Calculated properties

r2SCAN+rVV10 run on TaAgNiCu [I-4m2], on the lattice of TaRhNiCu finished: net magnetic moment = 0.2 μB/atom
HSE06 hybrid DFT run on AlFeMn2 [P4/mmm, #123], keeping the Mn2FeGa lattice (remark: doubtful: it relaxed to a cell whose proportions differ from the given one's by over 8%) finished: net magnetic moment = 2.7 μB/atom
PBEsol+SOC run on Mn2NiSi [P4/mmm] finished: net magnetic moment = 1.0 μB/atom
r2SCAN+rVV10 run on Co3PtN [Pm-3m], +1% biaxial strain in the (001) plane finished: net magnetic moment = 1.1 μB/atom
optPBE-vdW run on CuPdPtFe [F222, #22] finished: net magnetic moment = 1.0 μB/atom
DFT-LDA run on Mn2SrSb2 [P-3m1, #164] (remark: not the ground state) finished: net magnetic moment = 0.9 μB/atom
PBEsol+SOC run on orthorhombic CuGeO3 [Pmma], -1.5% uniaxial strain along [010] (remark: not the ground state) finished: net magnetic moment = 0.2 μB/atom
HSE06 hybrid DFT run on MnPt5 [Cmmm], +2% biaxial strain in the (010) plane finished: net magnetic moment = 1.0 μB/atom
r2SCAN meta-GGA run on Ir2MnTa [I-4m2, #119] (remark: not the ground state) finished: net magnetic moment = 0.8 μB/atom
r2SCAN meta-GGA run on barium gadolinium tantalate [Fm-3m, #225], keeping the Ba2ScTaO6 lattice finished: net magnetic moment = 0.7 μB/atom
LAK run on RuCrZrTi [P4mm, #99] finished: net magnetic moment = 0.4 μB/atom
WC run on Sc2TiS4 [Cmmm], on the lattice of Sc2HfS4 finished: net magnetic moment = 0.1 μB/atom
TPSS run on NiCrP [P-62m, #189] finished: net magnetic moment = 0.9 μB/atom; vs lab value: NiCrP (Pnma): saturation moment per atom = 0.272 μB (polycrystal, 4.2 K, SQUID magnetometry)
DFT (PBEsol) run on GaAlMn2LaC [P4mm, #99] finished: net magnetic moment = 0.2 μB/atom
DFT-LDA run on L12 Pd3Fe, +3% equibiaxial strain in (110) finished: net magnetic moment = 1.0 μB/atom; vs lab value: unstrained Pd3Fe (Cu3Au type, Pm-3m): saturation moment per atom = 1.06 μB (300 K)
MGGAC run on CrPbF6 [R-3, #148], keeping the PbMoF6 lattice finished: net magnetic moment = 0.3 μB/atom
LC-ωPBE run on copper metasilicate [Pmma, #51], uniaxial [010] strain of +1.5% (remark: not the ground state) finished: net magnetic moment = 0.2 μB/atom
r2SCAN+SOC run on titanium mononitride [P-6m2, #187] finished: net magnetic moment = 0.4 μB/atom
LDA (VWN) run on Ni4Pt2Mn2Fe [Immm, #71] (remark: not the ground state) finished: net magnetic moment = 1.0 μB/atom
vdW-DF-C09 run on SnMn3Ge2 [P6/mmm, #191] finished: net magnetic moment = 1.0 μB/atom
DFT (PBEsol) run on CdCo3O4 [P-4m2] (remark: not the ground state) finished: net magnetic moment = 1.0 μB/atom
r2SCAN meta-GGA run on Co3V2 [I4/mmm, #139], 8 GPa finished: net magnetic moment = 0.4 μB/atom
r2SCANh run on CaInVF6 [P312] finished: net magnetic moment = 0.2 μB/atom
LAK run on Ir3Cr [Pm-3m, #221], +0.75% equibiaxial strain in (110) finished: net magnetic moment = 0.3 μB/atom
AK13 run on SnMnSr2O6 [I4/m, #87], +1.2% equibiaxial strain in (001) finished: net magnetic moment = 0.3 μB/atom
MVS run on VCa5O6 [C2/m, #12], uniaxial [010] strain of -1% (remark: not the ground state) finished: net magnetic moment = 0.3 μB/atom
r2SCAN meta-GGA run on Cr6Ta3ZrHf2 [Cmmm, #65] finished: net magnetic moment = 0.7 μB/atom
HSE06 hybrid DFT run on Os2GdSi2 [I4/mmm, #139] finished: net magnetic moment = 0.0 μB/atom
optB86b-vdW run on Co5AlTa2 [C222, #21], +2.4% [100] uniaxial strain, lateral dimensions fixed finished: net magnetic moment = 0.3 μB/atom
SCAN run on AlCrMnW [F-43m, #216] finished: net magnetic moment = 0.5 μB/atom
DFT (PBEsol) run on GaZn2AuGd [I-4m2, #119] finished: net magnetic moment = 1.4 μB/atom
DFT-LDA run on Cu10PtCo [C2/m, #12] finished: net magnetic moment = 0.1 μB/atom